DFT results

## Li₂VCrO₄ [C2/m, No. 12], +3% uniaxial strain along [001]
PBE results
magnetic moment: 0.00 μB per atom

## GeSi₇ [I4̄2m, No. 121]
GFN1-xTB (tight binding) results
electron effective mass: 0.37 electron masses

## TiCoPdSn [F-43m], at 15 GPa
SCAN results
density of states within about 0.2 eV of the Fermi level: 0.822 states/eV per atom
mean Fermi velocity: 2.624 10⁵ m/s

## InCoVF₆ [P4₂nm, No. 102]
PBE+U results
volume: 14.2 Å³ per atom

## Ni2Ga [P63/mmc]
revPBE results
volume: 12.2 Å³ per atom

## rocksalt SrSe [Fm3̄m, No. 225], +3% biaxial strain in the (001) plane
PET-MAD-S 1.6 (machine-learned potential) results
volume: 32.4 Å³ per atom
experiment: unstrained SrSe (Fm-3m): volume = 30.23 Å³/atom (diffraction)

## HfSn₄S₁₀ [P3̄m1, No. 164]
rVV10 results
volume: 23.4 Å³ per atom

## NaPbV₂F₉ [C2/c, No. 15]
PBE+U results
magnetic moment: 0.31 μB per atom